Computed values

Compound & Symmetry & System & Method & Cell volume per atom [Å³/atom] & expt. \\
\hline
ThSe2Cl2 & C2/m & -1.5% biaxial strain in the (001) plane & r2SCAN+D3(BJ) & 29 & - \\
ω-titanium & - & -1.2% [1$\bar{1}$00] uniaxial strain & PBEsol & 16 & unstrained Ti (P63/mmc): volume = 17.64 Å³/atom (diffraction) \\
lanthanum disulfide (LaS$_{2}$) & C2/m, no. 12 & - & HSE12 & 26 & LaS2 (Pnma): volume = 22.93 Å³/atom (diffraction) \\
Zr$_{2}$MoPd & P4/mmm, no. 123 & - & HSE06 & 18 & - \\